First-principles data

crystal & space group & method & result & measured \\
\hline
Ag5Sb & P-62m & DFT (r2SCAN) & spectral reflectance R(λ) at 450 nm 66 %; spectral reflectance R(λ) at 550 nm 69 %; spectral reflectance R(λ) at 633 nm 64 %; spectral reflectance R(λ) at 650 nm 64 % & - \\
Li$_3$SrOsN$_3$ & R-3 & r2SCAN shifted to the HSE06 gap & theoretical offset of the absorption onset above the band gap 0.09 eV; direct absorption onset at α = 10 μm⁻¹ 1.11 eV; absorption coefficient at 589 nm from direct transitions 3.2 per μm; theoretical maximum power conversion efficiency of a 0.5 μm thick solar cell from direct absorption 26.9 % & - \\
Pd$_2$Au$_3$Sn$_2$ & C2/m & DFT (r2SCAN) & NN Au–Au separation 2.71 Å; shortest Pd–Sn bond length 2.81 Å; shortest Pd–Au bond length 2.86 Å & - \\
Li$_2$SeO$_4$·H$_2$O & P2$_1$ & DFT (r2SCAN) & E$_g$ (r2SCAN, no SOC) 5.06 eV & - \\
Fe2HfSi & Cmcm & DFT (r2SCAN) & shortest Fe–Si bond length 2.34 Å; shortest Hf–Si bond length 2.69 Å & - \\
CsCuPuSe$_3$ & Cmcm & r2SCAN+rVV10 & energy above hull (E$_{hull}$) 0.0 meV atom⁻¹; E$_{coh}$ per atom 4.17 eV per atom; density 6.52 g cm⁻³; formation energy with SOC -1.386 eV per atom & - \\
BiO$_2$ & I4$_1$/amd & hybrid DFT (HSE06) & theoretical energy band gap 0.00 eV & BiO2 (C2/c): optical gap = 2.0 eV (at an unstated temperature) \\
Hf$_3$Fe$_5$P$_4$ & Pm & DFT (r2SCAN) & average Bader charge of Hf 1.61 e; average Bader charge of Fe 0.14 e; average Bader charge of P -1.38 e & - \\